DFT results

[GGA-PBEsol] (010)-oriented orthorhombic TiTaCoAl3 surface (No. 38), film 5.5 angstroms in thickness: density of states within about 0.2 eV of the Fermi energy = 0.875 states/eV per atom
[GGA-PBE] cubic Fe3Si (No. 225): density of states within about 0.2 eV of the Fermi energy = 0.782 states/eV per atom, mean carrier speed at the Fermi energy = 2.404 10⁵ m/s, electron spin polarization in an energy window around EF = -2.98 %, maximum local spin moment = 2.479 μ_B [measured: ordered moment = 1.2 μB (for Fe)]
[r²SCAN] (11-20)-oriented trigonal HfZrVN3 surface (No. 156), film 7.9 angstroms in thickness (remark: doubtful): density of states within about 0.2 eV of the Fermi energy = 0.560 states/eV per atom
[LDA] Cu, (0001)-cut slab, thickness: approx. 14 Å: density of states within about 0.2 eV of the Fermi energy = 0.311 states/eV per atom
[LDA] Sr (Im-3m): density of states within about 0.2 eV of the Fermi energy = 1.366 states/eV per atom, mean carrier speed at the Fermi energy = 2.562 10⁵ m/s
[PBE+D3(BJ)] AgInSTe (R3m), (11-20) surface, 5.9 Å film: density of states within about 0.2 eV of the Fermi energy = 0.623 states/eV per atom
[LDA] (010)-oriented monoclinic NiAl3 surface (No. 12), film 6.9 angstroms in thickness: density of states within about 0.2 eV of the Fermi energy = 0.464 states/eV per atom
[GGA-PBEsol] GaAlBi2 (P3m1) (remark: doubtful): density of states within about 0.2 eV of the Fermi energy = 0.036 states/eV per atom
[BLYP] (010)-oriented monoclinic PtNiCu2 surface (No. 8), film 5.3 angstroms in thickness: density of states within about 0.2 eV of the Fermi energy = 0.997 states/eV per atom, maximum local spin moment = 0.645 μ_B
[LDA] (100)-oriented orthorhombic NiGe surface, film 5.2 angstroms in thickness: density of states within about 0.2 eV of the Fermi energy = 0.521 states/eV per atom
[RPBE] (11-20)-oriented WC-type NbN surface (No. 187), film 8.9 angstroms in thickness: density of states within about 0.2 eV of the Fermi energy = 0.551 states/eV per atom
[WC] hexagonal Cu3Sn (No. 194): density of states within about 0.2 eV of the Fermi energy = 0.262 states/eV per atom